According to DFT (LDA), hexagonal zinc(II) selenide [#194] has a volume of 18 Å³/atom. Experimentally, ZnSe (F-43m) has a volume of 22.55 Å³/atom (diffraction).
According to PET-MAD-S 1.6 (machine-learned potential), tetragonal InGa2AsSb2 [#119] (constrained to the InGa2PSb2 lattice) has a bulk modulus of 59 GPa.
At the DFT (PBEsol) level, tetragonal YBa2NbO6 (yttrium barium niobium oxide) [#123] shows a shear modulus (Hill average) of 77.97 GPa, a Young's modulus (Hill average) of 197.0 GPa, an elastic constant C11 of 283.6 GPa, an elastic constant C12 of 75.18 GPa, an elastic constant C13 of 63.05 GPa and an elastic constant C33 of 278.7 GPa. In experiments on YBa2NbO6 (Fm-3m), the Young's modulus is 217 GPa (nanoindentation).
At the DFT (PBEsol) level, orthorhombic KInHf2Se6 (potassium indium hafnium selenide) [#38] (at 2 GPa) (remark: doubtful: the cell's symmetry or starting geometry may have kept it from a lower structure) shows a longest distance from In to its first shell of neighbours of 2.825 Å and a change in volume of -3.744 %.
At the DFT (PBE) level, orthorhombic In7P3Sb4 [#44] shows a volume of 32 Å³/atom.
At the MACE-MPA-0 (machine-learned potential) level, monoclinic ScCu2InO4 (scandium copper indium oxide) [#12] (remark: without LO-TO splitting) shows a highest zone-center phonon frequency of 635 cm-1.
According to DFT (PBE), tetragonal ordered TiGe0.5Si0.5 [#123] (at 8 GPa) has a density of 5.662 g/cm³, a mean distance to the nearest neighbour of 2.691 Å and a mean distance from the Ti site to its 14 nearest neighbours of 2.880 Å.
According to DFT (PBE), triclinic ordered Ge0.5Si0.5O2 [#1] (C2 ordering, 75% unlike pairs) (remark: doubtful) has a mean distance to the nearest neighbour of 1.669 Å.
According to optB88-vdW, delta′-Ti2N [I41/amd] (+1.5% biaxial strain in the (001) plane) has a density of states at the Fermi level of 0.467 states/eV per atom.
According to DFT (r2SCAN), trigonal WNb2C3 (tungsten niobium carbide) [#164] (at 10 GPa) has a density of states within about 0.2 eV of the Fermi level of 0.384 states/eV per atom.
At the EAM (force field) level, tetragonal Co-Ni-Al compound CoNi3Al4 [#123] shows a volume of 13 Å³/atom.
At the PET-OMat-S (machine-learned potential) level, orthorhombic ZrSnO4 (zirconium tin oxide) [#65] shows a volume of 13 Å³/atom.
At the DFT (PBEsol) level, cubic Au-Ag-Zn compound AuAgZn2 [#225] shows an elastic constant C44 of 64.39 GPa and a Poisson's ratio (Hill average) of 0.406.
According to GFN1-xTB (tight binding), monoclinic W3MoS2Se6 [#6] (uniaxial strain ε = +3% along [010]) has a volume of 19 Å³/atom.
At the PBE0 level, zinc-blende boron arsenide shows a calculated smallest direct gap of 4.829 eV. In the lab, it shows a smallest direct gap of 4.12 eV (zinc blende, 300 K, spectroscopic ellipsometry).
According to DFT (LDA), rhombohedral KBiO2 (potassium bismuth oxide) [#166] has an elastic constant C13 of 51.82 GPa, an elastic constant C33 of 119.9 GPa, an elastic constant C44 of 40.13 GPa, a Poisson's ratio (Hill average) of 0.278, a longitudinal speed of sound in a polycrystal of 4.482 km/s and a transverse speed of sound in a polycrystal of 2.486 km/s.
At the DFT (PBE) level, monoclinic ordered Ge0.25Si0.75O2 [#12] (remark: doubtful: it includes the strain energy of another functional's geometry) shows a formation energy of -2.3 eV/atom.
According to r2SCAN+D3(BJ), trigonal ordered GaTe0.75Se0.25 [#156] ((0001) biaxial strain, ε = +2.25%) has a calculated band gap of 0.3 eV.
At the DFT (PBEsol) level, Ti3MoSi8 [C222] (+1% biaxial strain in the (001) plane) shows a density of states within about 0.4 eV of the Fermi level of 0.320 states/eV per atom, an energy relative to the unstrained cell of 2.765 meV/atom and a mean in-plane stress, positive in tension of 3.511 GPa.
According to DFT (PBE), cubic BTO [#221] ((001) biaxial strain, ε = -1.2%) (remark: doubtful) has a hole mass (harmonic mean over directions) of 1.176 m_e.
At the PET-OMat-S+D3(BJ) (machine-learned potential) level, beta-indium monoselenide [#194] shows a bulk modulus of 28 GPa. When InSe (3-layer polytype, R3m) is measured, the bulk modulus is 35 GPa (ultrasonic measurement).
At the SevenNet-l3i5 (machine-learned potential) level, orthorhombic NbSi2C3 [#44] shows a volume of 12 Å³/atom.
At the HSE06@PBE level, marcasite-type RuP2 [Pnnm] (+3% uniaxial strain along [100], other dimensions held) shows a calculated smallest direct gap of 1.627 eV.
According to RPBE, trigonal Nb4CNS2 [#164] has a density of states within about 0.2 eV of the Fermi level of 0.551 states/eV per atom.
At the DFT (PBEsol) level, In2GaAs3 [P3m1] (+3% biaxial strain in the (0001) plane) shows a strain normal to the (0001) plane of -1.722 %.
At the DFT (PBE) level, monoclinic ZrSn2GeSi2N8 [#6] (uniaxial strain ε = -1.5% along [001]) shows a mean electron effective mass of 0.30 m_e.
According to DFT (PBE), α-cristobalite-like carbon dioxide [#92] (+1.5% strain along the [001] axis, no transverse cell relaxation) has a mean electron effective mass of 1.01 m_e.
According to SCAN, cubic vanadium dioxide [#225] has a calculated band gap of 0.0 eV. Experiment gives VO2 (P21/c) a band gap of 0.6 eV.
At the DFT (PBEsol) level, orthorhombic ordered In0.5Ga0.5P [#31] (uniaxial strain ε = +1% along [100]) shows a hole mass (harmonic mean over directions) of 0.165 m_e, an energy relative to the unstrained cell of 0.707 meV/atom and a uniaxial stress, positive in tension of 1.044 GPa.
According to revPBE, LiMnO2 [P2/c] has a net magnetic moment of 0.0 μB/atom.
According to DFT (PBE), wurtzite magnesia ((10-10) biaxial strain, ε = +1%) has a lattice constant c of 5.164 Å, a density of 2.728 g/cm³, a mean distance to the nearest neighbour of 1.994 Å, a shortest distance from O to its first shell of neighbours of 1.994 Å, a longest distance from O to its first shell of neighbours of 2.011 Å and a strain normal to the (10-10) plane of -0.950 %. In experiments on unstrained MgO (Fm-3m), the density is 3.58 g/cm³ (Irtran 5).
At the MS2 level, hexagonal HfVN2 (hafnium vanadium nitride) [#187] (remark: doubtful) shows a mean Fermi velocity of 3.345 10⁵ m/s.